## BN in F-43m, -0.8% biaxial strain in the (001) plane
MACE-MPA-0+D3(BJ) (machine-learned potential) results
cell volume per atom: 5.8 Å3/atom
measured: unstrained BN (F-43m): volume 5.91 Å³/atom (diffraction)

## FeAgLiO2 in C2/c
PBE+U results
E_form: -1.29 eV/atom

## Al7SrCaGe in P4mm
PBEsol results
remark: doubtful
density of states within about 0.2 eV of the Fermi energy: 0.357 states/eV per atom

## InSc5N6 in P2/m, biaxially strained by +1.6% in the (001) plane
r²SCAN results
directional harmonic mean hole mass ⟨1/m_h*⟩⁻¹: 0.477 m_e
elastic strain energy: 8.771 meV per atom
half-trace of the in-plane stress tensor (compression negative): 7.376 GPa

## SbPbPO6 in P312
PBE results
directional harmonic mean hole mass ⟨1/m_h*⟩⁻¹: 0.679 m_e
G_H: 50.22 GPa
Hill Young's modulus E_H: 130.4 GPa
C11: 241.4 GPa
C12: 113.3 GPa

## CdZnBe2O4 in Pm, uniaxial strain ∥ [100]: -1.5%, transverse dimensions constant
HSE06@PBE results
computed minimum direct energy gap: 3.119 eV

## Hg2CaSb2 in I4/mmm, at p = 2 GPa
WC results
computed energy band gap: 0.00 eV

## SnZrBa2O6 in P4/mmm, P = 8 GPa, relaxed from Amm2
rigid-ion Morse (force field) results
ΔH relative to P4/mmm: 0.000 meV per atom

## Hg2CdTe3 in Imm2
PBEsol results
remark: doubtful
G_H: 12.96 GPa
Hill Young's modulus E_H: 35.23 GPa
isotropic Poisson ratio (VRH): 0.359
polycrystalline P-wave velocity: 2.865 km s⁻¹
transverse elastic wave velocity in the polycrystal: 1.342 km s⁻¹
Debye temperature from elastic constants: 138.2 K

## HfLi8O6 in R-3, at p = 6 GPa
PW91 results
computed energy band gap: 5.59 eV

## TlCa2Li in Fm-3m
PBEsol results
cell volume per atom: 27.6 Å3/atom

## Nb2Ta2HfC5 in Imm2, biaxially strained by +2% in the (001) plane
PBE results
density of states within about 0.2 eV of the Fermi energy: 0.310 states/eV per atom
elastic strain energy: 16.93 meV per atom
half-trace of the in-plane stress tensor (compression negative): 11.82 GPa